First-principles data

r2SCAN+D4, averaged at 300 K predicts that Sb3AsO2S4 (space group P1) has an average effective mass of holes of 1.04 m_e.

isotropic Eliashberg theory in PBEsol predicts that the Ti-Ta-W compound TiTa6W (space group R3m) has an isotropic Eliashberg Tc of 7.8 K.

r2SCAN+rVV10 predicts that RbPo2 (space group I4/mmm) has a volume of 44 Å³ per atom.

r2SCAN predicts that A15 niobium-germanium has a formation energy per atom of -0.3 eV per atom.

PBE gives NaLaSnI3Br3 (space group P3) a formation energy per atom of -1.3 eV per atom.

BEEF-vdW gives the barium molybdenum osmium phosphide BaMoOsP2 (space group I-4m2) a ρ_calc of 7.74 g/cm^3 and a density of states at the Fermi level of 0.81 per eV per atom.

anisotropic Eliashberg theory in PBEsol predicts that the hafnium titanium molybdenum boride HfTiMoB2 (space group Amm2) has a superconducting critical temperature Tc (anisotropic Migdal–Eliashberg) of 1.2 K.

r2SCAN predicts that the rubidium gallium telluride Rb3GaTe3 (space group P63/m) has a ρ_calc of 3.37 g/cm^3, a decomposition energy ΔEd (compound minus competing phases) of 53 meV/atom and an energy of cohesion of 2.71 eV per atom.

r2SCAN predicts that the niobium nitride Nb3N4 (space group Pm-3m) has a minimum plasma frequency over polarization directions of 7.07 eV, a fraction of incident solar radiation absorbed by a flat surface of 37 % and a visible light transmittance of a film 200 nm thick of 0.0 %.

r2SCAN+rVV10, from the optical spectrum predicts that the rubidium thorium selenide RbTh2Se6 (space group Immm) has a free-carrier plasma frequency ωp of 3.90 eV.

r2SCAN+rVV10 predicts that CsAg2PS4 (space group I-42m) has a ρ_calc of 4.42 g/cm^3 and an energy of cohesion of 3.44 eV per atom.

r2SCAN predicts that the thallium iron telluride TlFe3Te3 (space group P21/m) has a volume of 23 Å³ per atom. Experiment gives TlFe3Te3 (P63/m) a volume of 22.84 Å³/atom (diffraction).

r2SCAN gives Sn5AsSe4 (space group I4/m) a total magnetic moment per atom of 0.0 μB/atom.

r2SCAN gives the lithium terbium molybdenum oxide LiTbMo2O8 (space group C2) a volume of 12 Å³ per atom.

r2SCAN+D4 predicts that ScSF (space group C2/m) has a decomposition energy ΔEd (compound minus competing phases) of 66 meV/atom.

r2SCAN gives lithium hexafluoroplatinate(IV) (space group P-31m) an elastic shear modulus of 37.4 GPa and a Young's modulus (Y) of 94.4 GPa.

the Bethe-Salpeter equation (on r2SCAN's bands) gives phosphorus oxynitride (space group P212121) an Eb^BSE (lowest singlet exciton) of 0.971 eV, a first bright exciton energy above S1 of 203 meV, a total oscillator strength of the lowest bright exciton of 3.97 per nm³, an oscillator strength f of the lowest-energy bright exciton, maximized over light polarization of 11.9 per nm³ and an exciton singlet–triplet splitting of 84.2 meV.

r2SCAN predicts that Ti5SiSb2 (space group I4/mcm) has a total magnetic moment per atom of 0.0 μB/atom.

r2SCAN+rVV10 predicts that Y3CdC (space group Pm-3m) has a formation energy per atom of -0.4 eV per atom.

HSE06 predicts that lead bromofluoride (space group Pnma) has a computed minimum direct band gap of 4.56 eV.

r2SCAN+rVV10 predicts that thorium(IV) phosphide (space group I-43d) has a volume of 23 Å³ per atom. Experiment gives it a volume of 22.72 Å³/atom (diffraction).

LDA gives NbSeS (space group P63mc) a formation energy per atom of -1.0 eV per atom.

PBEsol gives Na2Sr2Hg (space group I4/mmm) (wavelength: 633, thickness: 10) a minimum plasma frequency over polarization directions of 3.25 eV, a second-highest principal plasma energy divided by the highest of 0.85, a reflectance R at λ = 633 nm of 77 %, a quasi-static Q_LSPR (−ε1/ε2) at 633 nm of 2.10, a lightness in CIE L*a*b* colour space of 87 and a colour coordinate a* of 3.

r2SCAN, of the electrons alone, at long wavelengths predicts that strontium perrhenate (space group P4/nbm) has a RI of 1.539 and a birefringence of 0.003.